First-principles data

Q: What does r2SCAN give for Y₃RuO₇ (C222₁, no. 20)?
A: The calculated energy gap is 1.09 eV.

Q: What does r²SCAN+D4 give for BiSe₂ (bismuth diselenide) (C2/m, no. 12)?
A: The ΔE_f is -0.35 eV atom⁻¹.

Task: estimate the r2SCAN result for HP-bismuth sesquioxide.
Answer: V/N 16.1 Å³/atom
Measurements on Bi2O3 (P-421c) find a volume of 16.91 Å³/atom (diffraction).

Task: estimate the r²SCAN+rVV10 result for MgP₄ (magnesium tetraphosphide) (P2₁/c, no. 14).
Answer: net spin moment 0.00 μ_B/atom

Q: What does r2SCAN give for Ba2Ni2I (P-6m2)?
A: The theoretical density is 5.67 g/cm3, the ΔE vs. competing phases is 1 meV/atom, the cohesive energy per atom is 3.56 eV atom⁻¹ and the DOS at the Fermi level is 0.26 per eV per atom.

Task: estimate the r2SCAN result for LiBaBO₃ (P2₁/c, no. 14).
Answer: ΔE_f -2.83 eV atom⁻¹

Q: What does r²SCAN+rVV10 give for the (10-1) Tb₃As₂S surface (C2/m, no. 12)?
A: The E_surf is 0.90 J/m2.

Q: What does r2SCAN give for AgGaTeS (Cc, no. 9)?
A: The lattice thermal conductivity κ_a at 300 K from r2SCAN BTE calculations is 0.99 W/(m K), the BTE-calculated b-direction phonon thermal conductivity κ_ph at 300 K in r2SCAN is 0.95 W/(m K), the c-axis lattice thermal conductivity at 300 K from the Boltzmann transport equation with r2SCAN is 1.21 W/(m K), the phonon mean free path at 50% cumulative lattice thermal conductivity at 300 K (BTE, r2SCAN) is 35.1 nm, the average lattice thermal conductivity κ_L at 300 K without isotope scattering (Boltzmann transport equation, r2SCAN) is 1.02 W/(m K) and the 4ph scattering rate Γ_4ph normalised by the total rate for heat-carrying modes at 300 K (BTE with r2SCAN force constants) is 21.0 %.

Q: What does HSE06 give for In₄Se₃S (R3m, no. 160)?
A: The calculated energy gap is 1.26 eV.

Q: What does r2SCAN give for Sc2RuIr (Fm-3m)?
A: The r2SCAN plasma frequency is 6.80 eV, the line resistivity at 8 nm linewidth and 300 K (square cross-section, r2SCAN) is 10.6 μΩ cm, the phonon-limited resistivity at 77 K from the Ziman formula (r2SCAN) is 0.47 μΩ cm, the Drude relaxation time at 300 K (r2SCAN) is 29.9 fs, the temperature coefficient of the phonon-limited resistivity at 300 K is 0.375 % per K and the maximum-to-minimum directional resistivity ratio from the r²SCAN functional is 1.00.

Task: estimate the r²SCAN+U result for V₄O₅F₇ (P1, no. 1).
Answer: V/N 12.3 Å³/atom

Task: estimate the r2SCAN result for MgSnP2 (I-42d).
Answer: degree of cancellation of the positive thermal expansivity contribution by negative-γ phonon modes at T = 300 K (r2SCAN meta-GGA) 27 %, orientationally averaged coefficient of linear thermal expansion α_L at 300 K from fully quasiharmonic r²SCAN calculations 4.7 10⁻⁶/K, largest principal thermal expansion coefficient at 300 K calculated with r2SCAN 5.0 10⁻⁶/K, r²SCAN coefficient of thermal expansion along the direction of lowest expansion at 300 K 3.7 10⁻⁶/K and lowest axial thermal expansion coefficient α_min at 300 K from r²SCAN 3.7 10⁻⁶/K

Q: What does r2SCAN give for Pb2MgWO6 (Fm-3m)?
A: The theoretical density is 9.42 g/cm3, the ΔE vs. competing phases is 16 meV/atom and the cohesive energy per atom is 5.32 eV atom⁻¹.
In the lab, Pb2MgWO6 (C2221) shows a density of 9190 kg/m³.

Task: estimate the r2SCAN result for La₃ZrPd₁₂ (P4/mmm, no. 123).
Answer: net spin moment 0.00 μ_B/atom

Task: estimate the r²SCAN+rVV10 result for the (012) surface of Sc2NiAs (P21/m).
Answer: E_surf 1.36 J/m2

Task: estimate the r2SCAN result for La₂CuBi₄ (P-4m2, no. 115).
Answer: ΔE_f -0.74 eV atom⁻¹

Q: What does r2SCAN give for the (0001) CaCu₄P₂ surface (R-3m, no. 166)?
A: The E_surf is 1.01 J/m2.

Task: estimate the r2SCAN result for Cu₃SiS₄ (I-42m, no. 121).
Answer: bulk modulus 90 GPa

Q: What does HSE06 give for Ca₃La₃(BO₃)₅ (P6₃mc, no. 186)?
A: The calculated direct band gap is 6.54 eV and the calculated band gap with SOC is 6.55 eV.

Q: What does r²SCANh give for CuAlGeSe₄ (I-4, no. 82)?
A: The net spin moment is 0.00 μ_B/atom.

Task: estimate the HSE06, on the structure from r²SCAN+U result for Y3VO6 (Ia-3).
Answer: electronic contribution to the dielectric constant 3.83

Q: What does r2SCAN give for Y₄Bi₃Te (R-3m, no. 166)?
A: The hyperbolic bandwidth is 0.00 eV, the chroma in the L*a*b* color space is 1, the L* is 69, the a* is -1, the b* component in CIE L*a*b* color space is 1 and the minimum plasma frequency over polarization directions is 2.69 eV.

Q: What does r²SCAN+rVV10 give for SrRhAl₄ (Pmma, no. 51)?
A: The ΔE_f is -0.59 eV atom⁻¹.

Q: What does r2SCAN give for Ho₄H₉ (I4/mmm, no. 139)?
A: The electrical resistivity due to phonon scattering at 300 K in the direction of highest conductivity, calculated with r²SCAN is 32.56 μΩ cm.